Calculated properties

formula, symmetry, case, experiment, method, remark, result
La2MnNiO6, #14, "O_i (q = 0) defect, 40 atoms per supercell", -, r2SCAN+rVV10, -, net spin magnetic moment per cell 20 μB; largest local magnetic moment (spin contribution) 2.753 μB
Sr2Zn4Ga3Ge, #21, -, -, r²SCAN, -, a-axis length 6.140 angstrom; lattice parameter b 6.141 angstrom; unit cell dimension c 10.75 angstrom
Pd5AuAl6, P2/m, "Ag substituting for Pd (site 2 of 3), 1 in 20", -, PET-OMAD-S (machine-learned potential), -, substitution energy E_sub 1.70 eV
Hf2NiGe2, C2/m, "(010) surface, 3.9 Å film", -, HSE06, -, calculated bandgap energy 0.00 eV
Au2Ag7, #189, "Pt_Ag defect (11-fold site), 1 in every 21 substituted", -, r2SCAN+SOC, -, DOS within ~0.4 eV of EF 0.281 states/eV per atom
CaRh2GaSi, #107, "Al_Ga defect, 1 in every 5 substituted", -, r²SCAN, -, a-axis length 4.158 angstrom; unit cell dimension c 10.06 angstrom; mean distance between the dopant and its 5 nearest neighbours 2.481 angstrom; relative change in volume per atom 0.124 %
Y3PdAuAgIn3, P3, "neutral Y-on-In antisite, 27-atom cell, from the pure elements", -, r2SCAN+D3(BJ)-ATM+SOC, doubtful: it includes the strain energy of another functional's geometry, ΔEf 0.87 eV
PdNi7, R-3m, -, -, MS-PBEl, doubtful: it includes the strain energy of another functional's geometry, ΔEf 0.05 eV per atom
Cd3Zn4Te7, #160, -, -, SevenNet-l3i5 (machine-learned potential), -, G_Hill 15.52 GPa; aggregate Young's modulus Y (VRH) 41.05 GPa; elastic tensor component C11 62.95 GPa; elastic tensor component C12 27.73 GPa; elastic tensor component C13 23.53 GPa; elastic tensor component C33 71.97 GPa
Hg2Zn2SeTe3, #160, "P_Se defect, 1 in every 4 substituted", -, LDA, doubtful: it includes the strain energy of another functional's geometry, substitution energy E_sub 1.17 eV
CrHg5O6, #15, "Ag_Hg defect (site 1 of 3), 1 in every 10 substituted", -, PBEsol, -, substitution energy E_sub 0.65 eV
(001) K2CdGeSe4 surface, #121, film 13.6 angstroms in thickness, -, PBEsol, -, valence band maximum below the vacuum level 5.43 eV
EuH2C2O6, Amm2, "B substituting for C (site 1 of 3), 1 in 8", -, GAM, -, calculated maximum bandgap in the neighbourhood of the Fermi energy 2.861 eV; calculated occupied-unoccupied gap 0.000 eV
hcp In, -, -, In (I4/mmm): volume = 25.49 Å³/atom (diffraction), HSE06, -, mean atomic volume 26.9 Å³ per atom
Al4As3Sb, I212121, -, -, r²SCAN, -, a-axis length 5.807 angstrom; lattice parameter b 5.810 angstrom; unit cell dimension c 23.14 angstrom
Ga3NAsSb, #8, -, -, r²SCAN, -, ΔEf -0.19 eV per atom